Calculated properties

rhombohedral LaAu2Sn in R-3m / MACE-MPA-0 (machine-learned potential) / E_f -0.7 eV per atom
tetragonal KSrAs in P4/nmm / HSE06 / E_f -0.9 eV per atom
BaSrCd2Zn2N4 in Amm2 / PBEsol / E_f 0.0 eV per atom
orthorhombic IrGa in Pnma / PET-MAD-S 1.6 (machine-learned potential) / E_f -0.4 eV per atom; vs experiment: IrGa (Pm-3m): formation enthalpy = -86.6 kJ/mol (298 K, direct synthesis calorimetry)